Calculated properties

When rhombohedral Al2In2P3As in R3m (-1.5% (0001) biaxial strain) is calculated with HSE06, the computed smallest valence-to-conduction band gap at the same k-point is 1.608 eV, the total energy per atom referenced to zero strain is 5.469 meV atom⁻¹ and the direction-averaged in-plane stress σip (positive for tension) is -2.521 GPa.
When cubic tristrontium silicate in P-43m (cell parameters taken from Ba3SiO5) is calculated with M05, the computed band-gap energy is 5.18 eV.
When orthorhombic tungsten in Ibam is calculated with PBEsol, the cell volume per atom is 16.1 Å³ per atom. Experiment gives W (Im-3m) a volume of 15.85 Å³/atom (diffraction).
We ran DD-RSH-CAM on Sc2Cu2S2TeSe in Cm and found that its computed smallest valence-to-conduction band gap at the same k-point is 1.530 eV.
We ran rSCAN on trigonal SnSiGe2 in P3m1 (+3% (0001) biaxial strain) and found that its computed band-gap energy is 0.00 eV.
When trigonal Hg7MgSSe7 in P3m1 is calculated with PBEsol (remark: without LO-TO splitting), the maximum zone-center phonon frequency (no LO-TO splitting) is 284 cm⁻¹.
When orthorhombic Ir6Hf3MnMg2 in Immm is calculated with BEEF-vdW, the E_f is -0.78 eV per atom.
When NaN3 in R-3m is calculated with HSE06@PBE, the computed smallest valence-to-conduction band gap at the same k-point is 5.766 eV.
We ran PBEsol on W2RuNi in I4/mmm and found that its cell volume per atom is 13.7 Å³ per atom.
When tetragonal RhCr in P4/mmm is calculated with PBEsol, the density of states within about 0.4 eV of the Fermi energy is 1.075 states/eV per atom.
We ran PBEsol on orthorhombic AlInSc2N4 in Cmmm and found that its shear sound speed (polycrystalline) is 5.122 km s⁻¹ and its Debye characteristic temperature from elastic data is 761.8 K.
When Rb2N3I in P4/mbm is calculated with r²SCAN+D3(BJ), the cell volume per atom is 25.8 Å³ per atom.
We ran HISS on orthorhombic Mg2BaGe2 in Fmmm and found that its density of states within about 0.4 eV of the Fermi energy is 0.156 states/eV per atom.
When La2Pd2PBiO2 in P4mm (at 10 GPa) is calculated with r2SCAN, the a-axis length is 4.176 Å, the c-axis length is 8.188 Å, the mass per unit volume is 8.867 g/cm3, the mean nearest-neighbour distance is 2.397 Å, the d_min(La–first shell) is 2.347 Å and the longest La bond length in the first coordination shell is 2.391 Å.
When ω-molybdenum is calculated with r2SCAN, the mass per unit volume is 9.992 g/cm3, the mean nearest-neighbour distance is 2.539 Å, the a-axis length is 4.664 Å, the c-axis length is 2.539 Å and the d_avg (Mo site to first-shell neighbours) is 2.857 Å. In experiments on Mo (bcc, Im-3m), the density is 10300 kg/m³.
When orthorhombic AgCuY2Sr2Se6 in Amm2 is calculated with HSE06 (remark: without LO-TO splitting), the maximum zone-center phonon frequency (no LO-TO splitting) is 201 cm⁻¹.
We ran r2SCAN on tetragonal InAg2O4 in I41/a and found that its a-axis length is 5.778 Å, its c-axis length is 10.05 Å, its mass per unit volume is 7.808 g/cm3, its mean nearest-neighbour distance is 2.086 Å and its In–neighbour distance averaged over the 8 closest atoms is 2.334 Å.
We ran LDA on YP5 in P21/m (-0.8% uniaxial strain along [010]) (remark: doubtful: the gap is so narrow that the bands may be crossed or inverted) and found that its computed band-gap energy is 0.06 eV.
When triclinic VTaZnO6 in P1 is calculated with PBEsol, the average high-frequency dielectric constant is 4.039 and the mean long-wavelength refractive index is 2.010.
We ran SevenNet-0 (machine-learned potential) on cubic Au5Lu in F-43m and found that its lowest optical phonon frequency at Γ (imaginary shown as negative) is -44.45 cm⁻¹.
We ran SCAN on tetragonal ZnMgLi2As2 in P-4m2 and found that its cell volume per atom is 18.3 Å³ per atom.
When rhombohedral Ga2In2P3As in R3m is calculated with HSE06, the computed smallest valence-to-conduction band gap at the same k-point is 1.319 eV.
We ran r2SCAN on triclinic TiZrS4 in P-1 and found that its cell volume per atom is 19.3 Å³ per atom.
We ran PBEsol on orthorhombic PtRhMo2 in Pmmm and found that its shear sound speed (polycrystalline) is 3.433 km s⁻¹ and its Debye characteristic temperature from elastic data is 465.4 K.
When trigonal Mn2EuAs2 in P-3m1 is calculated with HSE06 (remark: not the ground state; doubtful), the cell volume per atom is 24.2 Å³ per atom.
We ran MACE-MPA-0 (machine-learned potential) on monoclinic HgRb2Br3Cl in Cm and found that its E_f is -1.38 eV per atom.
We ran rVV10 on alpha-N in Pa-3 (at 3 GPa) and found that its computed smallest valence-to-conduction band gap at the same k-point is 6.527 eV. In experiments on N2 (Pa-3), the optical gap is 8.5 eV (film, 6 K, VUV absorption).
We ran HSE06 on tetragonal PbNb2 in I4/mmm and found that its Debye characteristic temperature from elastic data is 336.9 K.
When orthorhombic PtMgO3 in Cmcm is calculated with r2SCAN (remark: doubtful), the CBM effective mass is 1.24 m₀.
When CsRb2As in Fm-3m is calculated with SCAN+rVV10, the cell volume per atom is 38.1 Å³ per atom.
When tetragonal CdMg3Au2Pd6 in I4mm (cell parameters taken from Pd6Au2Zn3Cd) is calculated with r2SCAN (remark: without LO-TO splitting), the maximum zone-center phonon frequency (no LO-TO splitting) is 349 cm⁻¹.
We ran PBEsol on cubic Ru2Lu in Fd-3m (remark: doubtful) and found that its electron-phonon resistivity at 300 K is 69.0 micro-ohm cm.